| Formula | Symmetry | System | Functional | Remark | Result | expt. |
|---|---|---|---|---|---|---|
| B2 TiNi | Pm-3m | - | PBEsol | - | effective isotropic shear modulus μ 30.0 GPa; polycrystalline Young's modulus E 85.2 GPa; aggregate Poisson's ratio 0.420; elastic stiffness constant C11 194 GPa; elastic stiffness constant C12 168 GPa; elastic stiffness constant C13 168 GPa | Young's modulus 83 GPa (austenite), Poisson's ratio 0.33 (austenite, typical value for wire), C11 180 GPa (B2), C12 150 GPa (B2); TiNi (phase not stated): shear modulus 27 GPa (parent (austenite) phase) |
| cubic EuF₂ | - | - | r²SCAN+rVV10 | - | spin moment at the Eu site 6.77 μB | - |
| KOH | P2₁/c | - | HSE06 | - | E_form -1.35 eV atom⁻¹ | KOH (monoclinic, P21/m): formation enthalpy -424.7 kJ/mol (298.15 K) |
| spinel ZnCr2S4 | Fd-3m | - | r²SCAN-L | - | a 9.997 Å | a = 9.92 Å (spinel) |
| B19 TiPt | Pmma | - | r²SCAN+D4 | in its own antiferromagnetic order | magnetic moment per atom 0.00 Bohr magnetons per atom | - |
| double perovskite Ca₃WO₆ | - | - | HSE06 | - | a 5.532 Å; b-axis lattice constant 5.807 Å; length of lattice vector c 9.714 Å; unit-cell angle β 124.50 degrees | a = 5.54, b = 5.79 Å (powder XRD, on the paper's own axes) |
| pyrite-type OsTe₂ | - | structure relaxed at the r²SCAN level | mTASK | - | calculated smallest direct gap 0.32 eV | - |
| rock salt NaCl | Fm3̄m | - | r²SCANh | - | a 5.606 Å | a = 5.628 Å (fcc) |
| tetragonal CeVO₄ | I4₁/amd | - | r²SCAN+D3 | - | volume 14.6 Å³ per atom | volume 14.73 Å³/atom (diffraction) |
| ZrW₂O₈ | P2₁3 | - | r²SCAN+D4 | - | B0 100 GPa | bulk modulus 104.3 GPa (0 K, resonant ultrasound) |
| CsErZnTe₃ | Cmcm | structure from r2SCAN with the rVV10 vdW correction | PBE0 | 4f levels left out | calculated smallest direct gap 2.75 eV | band gap 2.12 eV (orthorhombic, approximate) |
| cubic KCoF₃ | - | - | HSE06 | - | spin moment at the Co site 2.65 μB | ordered moment 3.3 μB (perovskite, for Co) |